Calculated properties

rhombohedral NaNbSe3 (R-3) by SOGGA11 (remark: without LO-TO splitting) → highest Γ-point phonon frequency 264 1/cm
orthorhombic Ag2CdSnS2Se2 (Fmm2) by PET-OMat-S (machine-learned potential) → mean atomic volume 27.0 Å³/atom
rhombohedral CrFeF6 (R-3) by CHGNet 0.3.0 (machine-learned potential) (remark: not the ground state) → mean atomic volume 13.1 Å³/atom
D022 VNi3 (I4/mmm), +1.6% uniaxial strain along [001] by BLYP → mean atomic volume 11.8 Å³/atom [observed: unstrained VNi3 (I4/mmm): volume = 11.14 Å³/atom (diffraction)]
monoclinic Na2LiVS2Se2 (P2) by r²SCAN → E_f -1.15 eV per atom
orthorhombic ZrNiB4 (Cmmm) by HSE06 → near-Fermi-level density of states (DOS, window half-width ≈ 0.4 eV) 0.221 states/eV per atom
monoclinic Sc2Si2Se7 (C2/m) by HSE06 → calculated VBM–CBM gap 1.15 eV
tetragonal CaNbP (P4/nmm) by LDA → near-Fermi-level density of states (DOS, window half-width ≈ 0.2 eV) 0.824 states/eV per atom
tetragonal GaAl4P5 (I-4) by PBEsol → hole effective mass (harmonic mean over directions) 0.318 m0, Hill-averaged shear modulus G_H 46.91 GPa, polycrystalline Young's modulus (Hill) 119.2 GPa, elastic stiffness constant C11 139.5 GPa, elastic stiffness constant C12 54.92 GPa
FeCo2PdN (P4/mmm), +1.12% shear strain between [110] and [001] by OFR2 → near-Fermi-level density of states (DOS, window half-width ≈ 0.2 eV) 0.655 states/eV per atom, spin polarization near E_F -60.21 %, largest local magnetic moment (spin contribution) 2.782 Bohr magnetons, strain-induced change in total energy 0.420 meV/atom, shear stress τ 0.889 GPa
orthorhombic Rb2PtP2 (Cmcm) by SCAN+rVV10 → mean atomic volume 28.1 Å³/atom
tetragonal AuInPd2 (P4/mmm) by PBEsol → mean atomic volume 16.4 Å³/atom